Compound	Space group	Case	Functional	V/N [Å³ per atom]	experimental value
PtNi<sub>3</sub>Ge<sub>2</sub>Si<sub>2</sub>	Pm	under 3 GPa	LDA	12.8	-
ZrSi<sub>7</sub>C<sub>8</sub>	P3m1	-	PET-OMAD-S (machine-learned potential)	11.0	-
intermetallic Pt<sub>2</sub>Cu<sub>3</sub>	R-3m	biaxially strained by -1% in the (11-20) plane	PBE	13.5	-
intermetallic PdAgCu<sub>2</sub>	P4/mmm	-	SevenNet-0 (machine-learned potential)	14.3	-
BiAsO<sub>4</sub>	I-4	under 0.5 GPa	SevenNet-0 (machine-learned potential)	24.0	BiAsO4 (P21/c) at ambient pressure: volume = 13.35 Å³/atom (diffraction)
monoclinic AlNbO4	C2/m	+1% uniaxial strain along [100]	PET-OMat-S+D3(BJ) (machine-learned potential)	12.1	-
SbNbC2	R3m	-	PBE+D3(BJ)	17.9	-
indium gallium phosphide In<sub>2</sub>GaP<sub>3</sub>	I-4m2	biaxially strained by -2% in the (110) plane	PET-MAD-S 1.6 (machine-learned potential)	23.3	-
HfSi	Cmmm	started as Cmmm	PBE	17.7	HfSi (Pnma): volume = 16.97 Å³/atom (diffraction)
TaNbN2	Pmm2	-	optB88-vdW	11.0	-
H<sub>2</sub>SO<sub>3</sub>	P1	-	rev-vdW-DF2	10.9	-
calcium hafnium cadmium carbide Ca<sub>3</sub>Hf<sub>3</sub>Cd<sub>2</sub>C<sub>2</sub>	P-4m2	biaxially strained by +1.5% in the (001) plane	PBEsol	21.1	-